{"formula": "Ba2Au3In4Ga", "sg": "#115", "case": "-1.5% biaxial strain in the (100) plane", "xc": "DFT-r2SCAN", "density of electronic states g(E) within roughly 0.2 eV on either side of the Fermi level [states/eV per atom]": 0.497, "average of the two in-plane principal stresses (tension taken as positive) [GPa]": -1.608}
{"formula": "Hf2ZrTiO8", "sg": "#6", "case": "+1% uniaxial strain along [001]", "xc": "PET-MAD-S 1.6 (machine-learned potential)", "strain energy [meV per atom]": 0.273, "uniaxial stress σ (positive in tension) [GPa]": 0.418}
{"formula": "BaSn3O4", "sg": "#190", "xc": "WC", "effective mass of electrons [m0]": 0.44}
{"formula": "K2FeRuO6", "sg": "#160", "xc": "OFR2", "density of electronic states g(E) within roughly 0.2 eV on either side of the Fermi level [states/eV per atom]": 0.268, "spin polarization near E_F [%]": -11.27, "maximum site-projected spin moment [Bohr magnetons]": 1.357}
{"formula": "C18H12F4", "sg": "P-1", "xc": "rVV10", "remark": "doubtful: the cell isn't fully relaxed", "effective mass of electrons [m0]": 1.82}
{"formula": "Ba2ZrGeO6", "sg": "#123", "case": "P4/mmm order with 33% unlike pairs", "xc": "DFT-HSE06", "density [g/cm^3]": 6.630, "average nearest-neighbor distance [angstrom]": 2.132}
{"formula": "zirconium titanate", "sg": "#113", "xc": "DFT-HSE06", "computed smallest valence-to-conduction band gap at the same k-point [eV]": 4.017, "hole effective mass (harmonic mean over directions) [m0]": 2.200, "expt.": "ZrTiO4 (alloy, Pbcn): band gap = 3.65 eV (diffuse reflectance at room temperature)"}
{"formula": "Na2TeF6", "sg": "P-31m", "case": "P-31m order with 67% unlike pairs", "xc": "DFT-PBEsol", "volume [Å³ per atom]": 14.6}
{"formula": "In6P3AsSb2", "sg": "#156", "xc": "DFT-PBEsol", "volume [Å³ per atom]": 28.8}
{"formula": "zirconium trisulfide", "sg": "#11", "case": "-0.75% uniaxial strain along [001]", "xc": "r²SCAN+rVV10", "effective mass of electrons [m0]": 0.75}
{"formula": "SnSe", "sg": "P63/mmc", "case": "on the lattice of SnS", "xc": "DFT-r2SCAN", "density of electronic states g(E) within roughly 0.2 eV on either side of the Fermi level [states/eV per atom]": 0.200, "avg. Fermi velocity v_F [10⁵ m/s]": 7.267}
{"formula": "Mn3NiS6", "sg": "#148", "xc": "DFT-r2SCAN", "remark": "doubtful", "volume [Å³ per atom]": 17.1}
{"formula": "Sn3Ge12Si", "sg": "#160", "xc": "DFT-PBEsol", "volume [Å³ per atom]": 24.8}
{"formula": "K3Rb3H4Br2", "sg": "#5", "xc": "DFT-HSE06", "E_form [eV atom⁻¹]": -0.74}
{"formula": "In3Ga3Sb2As4", "sg": "#156", "xc": "vdW-DF2", "minimum optical phonon frequency ω_min at the Γ point (imaginary modes negative) [cm⁻¹]": 21.86}
{"formula": "Cs3Ag3As2", "sg": "#166", "xc": "DFT-r2SCAN", "density [g/cm^3]": 5.413, "average nearest-neighbor distance [angstrom]": 3.012, "lattice parameter a [angstrom]": 6.472, "c-axis lattice parameter [angstrom]": 22.13, "mean bond length between the Ag site and its 2 nearest neighbours [angstrom]": 2.542}